DFT results

InGa2N3 (P3m1), biaxially strained by +2% in the (0001) plane, cell otherwise fixed by GGA-PBEsol => computed smallest direct gap 0.415 eV
InGaTe2 (P63mc) by r2SCAN+rVV10 => computed smallest direct gap 0.671 eV
InLuO3 (R32), on the lattice of GaLuO3 by GGA-PBEsol => computed smallest direct gap 2.666 eV
Ga4P3As (Cm) by HSE06@PBE => computed smallest direct gap 2.234 eV
ScCu2GaO4 (P-3m1), at a pressure of 3 GPa by r2SCAN0 => computed smallest direct gap 4.900 eV
S (P3121), +2.25% equibiaxial strain in (0001) by GW (G₀W₀@PBEsol) => computed smallest direct gap 3.520 eV
Al2B3N4P (Imm2) by GGA-PBE => computed smallest direct gap 1.054 eV
gamma-Si3N4 (Fd-3m) by LDA => computed smallest direct gap 3.351 eV; vs measured: band gap = 5.05 eV (γ, spinel)
HfZr2SnS8 (I-4), at a pressure of 1 GPa by HSE06@PBE => computed smallest direct gap 2.236 eV
HfSiO4 (P-3m1) by GGA-PBE => computed smallest direct gap 3.917 eV
SrCa2F6 (I4/mmm) by PBE0 => computed smallest direct gap 9.867 eV
In8TeSeS6 (Cm), -1.5% biaxial strain in the (010) plane by HSE06@PBE => computed smallest direct gap 2.014 eV
Cu2WS4, 2D sheet by PW91+U => computed smallest direct gap 2.068 eV
Zn4SeTe3 (P-4m2) by MS2 => computed smallest direct gap 1.361 eV
alpha-quartz SiO2 (P3221) by HSE06 => computed smallest direct gap 7.864 eV; vs measured: SiO2 (P42/mnm): optical gap = 8.75 eV (single crystal, 290 K, optical absorption threshold)
BaB2ZrO6 (R-3), -1% biaxial strain in the (0001) plane by HSE06@PBE => computed smallest direct gap 6.679 eV